## Sc₇HfO₄N₄ (space group P4/mmm)
r²SCAN results
bulk modulus: 214 GPa

## MnS2 (space group Pa-3)
LDA results
bulk modulus: 176 GPa
observed: MnS2 (hauerite, Pa-3): bulk modulus = 76 GPa (static compression)

## FePO₄ (space group P-42c)
r²SCAN+U results
bulk modulus: 58 GPa
observed: FePO4 (P3121): bulk modulus = 24.2 GPa (high-pressure neutron powder diffraction)

## MoReC (space group Pna21)
r²SCAN results
bulk modulus: 343 GPa

## Mg2BeSi3N6 (space group Cc)
r²SCAN results
bulk modulus: 205 GPa

## MgGaAlSnAs4 (space group Pc)
r²SCAN+rVV10 results
bulk modulus: 65 GPa

## LaAlO3 (space group Cmcm)
r²SCAN results
bulk modulus: 138 GPa
observed: LaAlO3 (R-3c): bulk modulus = 190 GPa

## MnZn₂As₂ (space group Ima2)
r²SCAN results
bulk modulus: 65 GPa